First-principles data

formula; space group; case; functional; remark; result; experiment
InGa2Te2; R3m; -; GGA-PBEsol; -; "lattice constant a 4.130 Å; lattice constant c 26.15 Å; density 6.570 g/cm³; mean distance to the nearest neighbour 2.894 Å"; -
Cd3Zn3S4Se2; P3m1; -; r²SCAN; -; "lattice constant a 4.038 Å; lattice constant c 19.98 Å; density 4.826 g/cm³; mean distance to the nearest neighbour 2.432 Å"; -
CuF3; R-3c; -; r²SCAN; -; "lattice constant a 5.038 Å; lattice constant c 12.93 Å; density 4.226 g/cm³; mean distance to the nearest neighbour 1.869 Å; shortest distance from F to its first shell of neighbours 1.869 Å; longest distance from F to its first shell of neighbours 1.869 Å"; -
cubic MgLaAgIn; F4̄3m, #216; -; GGA-PBEsol; -; "lattice constant a 7.270 Å; density 6.670 g/cm³; mean distance to the nearest neighbour 3.148 Å"; -
Y2O2BrI; P4mm; -; r²SCAN+D3(BJ); -; "lattice constant a 3.878 Å; lattice constant c 8.760 Å; density 5.252 g/cm³; mean distance to the nearest neighbour 2.575 Å; mean distance from Y to its 4 nearest neighbours 2.232 Å"; -
tetragonal ordered Sn₀.₅Ge₀.₂₅Si₀.₂₅; P4̄m2, #115; under 4 GPa; r²SCAN; -; "lattice constant a 4.213 Å; lattice constant c 5.935 Å; density 5.329 g/cm³; mean distance to the nearest neighbour 2.569 Å; shortest distance from Ge to its first shell of neighbours 2.592 Å; longest distance from Ge to its first shell of neighbours 2.592 Å"; -
trigonal HfMoS₃Te; P3m1, #156; -; r²SCAN+D3(BJ); doubtful: the cells may be in different spin or electronic states, so their differences needn't come from the stated change; lattice constant a 3.367 Å; -
monoclinic LaLuY₂O₆; Pm, #6; -; r²SCAN; -; "lattice constant a 5.869 Å; lattice constant b 3.670 Å; lattice constant c 6.525 Å; density 6.946 g/cm³; mean distance to the nearest neighbour 2.260 Å; β of the conventional cell 90.99 °"; -
Sc5Al3N8; R-3m; -; r²SCAN; -; "lattice constant a 3.074 Å; lattice constant c 59.85 Å; density 4.248 g/cm³; mean distance to the nearest neighbour 2.150 Å"; -
orthorhombic SnSi₂O₆; Ima2, #46; -; r²SCAN; -; "lattice constant a 9.379 Å; lattice constant b 4.995 Å; lattice constant c 11.36 Å; density 3.382 g/cm³; mean distance to the nearest neighbour 1.648 Å"; -
tetragonal InGa₂P₂As; I4̄m2, #119; under biaxial strain of +3.6% in the (001) plane; r²SCAN; -; "lattice constant a 4.148 Å; lattice constant c 16.50 Å; density 4.575 g/cm³; mean distance to the nearest neighbour 2.459 Å; shortest distance from As to its first shell of neighbours 2.484 Å; longest distance from As to its first shell of neighbours 2.484 Å"; -
zircon-type BiVO₄; -; -; r²SCAN; -; "lattice constant a 7.303 Å; lattice constant c 6.442 Å; density 6.262 g/cm³; mean distance to the nearest neighbour 1.825 Å; shortest distance from Bi to its first shell of neighbours 2.387 Å; longest distance from Bi to its first shell of neighbours 2.508 Å"; a = 7.305, c = 6.463 Å (300 K, synchrotron powder XRD), density 6.25 g/cm³ (dreyerite, X-ray)
rhombohedral ordered Mg₀.₇₅Zn₀.₂₅Se; R3̄m, #166; under 2.5 GPa; r²SCAN; -; "lattice constant a 3.798 Å; lattice constant c 37.19 Å; density 4.870 g/cm³; mean distance to the nearest neighbour 2.676 Å; shortest distance from Se to its first shell of neighbours 2.650 Å; longest distance from Se to its first shell of neighbours 2.705 Å"; -
monoclinic Sr₂AgAuO₄; C2/m, #12; under biaxial strain of +0.5% in the (100) plane; HSE; -; "lattice constant a 7.020 Å; lattice constant b 9.902 Å; lattice constant c 3.627 Å; density 7.168 g/cm³; mean distance to the nearest neighbour 2.148 Å; shortest distance from Sr to its first shell of neighbours 2.549 Å"; -
orthorhombic GaAl₂NP₂; Imm2, #44; under 6 GPa; r²SCAN; -; "lattice constant a 3.573 Å; lattice constant b 10.78 Å; lattice constant c 4.969 Å; density 3.463 g/cm³; mean distance to the nearest neighbour 2.040 Å; shortest distance from Al to its first shell of neighbours 1.861 Å"; -
monoclinic BiO₂; C2/c, #15; under uniaxial strain of -2.4% in the [100] direction; r²SCAN; -; "lattice constant a 12.12 Å; lattice constant b 5.204 Å; lattice constant c 5.630 Å; density 9.451 g/cm³; mean distance to the nearest neighbour 2.101 Å; shortest distance from Bi to its first shell of neighbours 2.061 Å"; BiO2 (C2/c): a = 12.367, b = 5.118, c = 5.567 Å (powder diffraction, on the paper's own axes)
monoclinic Cu₂VTeS₃; Cm, #8; -; r²SCAN+D3(BJ); -; "lattice constant a 7.536 Å; lattice constant b 7.849 Å; lattice constant c 5.165 Å; density 4.381 g/cm³; mean distance to the nearest neighbour 2.242 Å; β of the conventional cell 94.36 °"; -
KIrS2; R3m; -1.5% uniaxial strain along [0001]; HSE; -; "lattice constant a 3.689 Å; lattice constant c 20.25 Å; density 6.170 g/cm³; mean distance to the nearest neighbour 2.567 Å; shortest distance from K to its first shell of neighbours 3.066 Å; longest distance from K to its first shell of neighbours 3.933 Å"; -
Ga3AlPAs3; Amm2; -; r²SCAN; -; "lattice constant a 3.972 Å; lattice constant b 7.943 Å; lattice constant c 11.23 Å; density 4.610 g/cm³; mean distance to the nearest neighbour 2.412 Å"; -
orthorhombic Sr₂CdSb₂; Cmc2₁, #36; under uniaxial strain of +0.5% in the [001] direction; HSE; -; "lattice constant a 4.764 Å; lattice constant b 17.92 Å; lattice constant c 8.006 Å; density 5.162 g/cm³; mean distance to the nearest neighbour 3.069 Å; shortest distance from Sb to its first shell of neighbours 2.870 Å"; -
orthorhombic Cd₂SnSe₂S₂; Fmm2, #42; -; r²SCAN; -; "lattice constant a 8.404 Å; lattice constant b 8.604 Å; lattice constant c 10.98 Å; density 4.732 g/cm³; mean distance to the nearest neighbour 2.490 Å"; -
hexagonal NaAlPH; P6₃mc, #186; under 10 GPa; r²SCAN; -; "lattice constant a 3.738 Å; lattice constant c 9.605 Å; density 2.341 g/cm³; mean distance to the nearest neighbour 1.943 Å; shortest distance from P to its first shell of neighbours 2.294 Å; longest distance from P to its first shell of neighbours 2.294 Å"; -
orthorhombic Zr₂AgIn; Cmmm, #65; -; r²SCAN; -; "lattice constant a 4.438 Å; lattice constant b 4.435 Å; lattice constant c 8.459 Å; density 8.082 g/cm³; mean distance to the nearest neighbour 3.038 Å; mean distance from In to its 12 nearest neighbours 3.125 Å"; -
Ti3AlC; Pm-3m; -; r²SCAN; -; "lattice constant a 4.167 Å; density 4.191 g/cm³; mean distance to the nearest neighbour 2.256 Å; mean distance from Ti to its 2 nearest neighbours 2.083 Å"; a = 4.16 Å (perovskite)